{"formula": "ordered In0.5Ga1.5O3", "sg": "Cm, No. 8", "xc": "DFT (PBE)", "calculated band gap [eV]": 1.39, "measured": "In0.5Ga1.5O3 (alloy, monoclinic beta-Ga2O3 type (dominant), C2/m): band gap = 4.55 eV (film)"}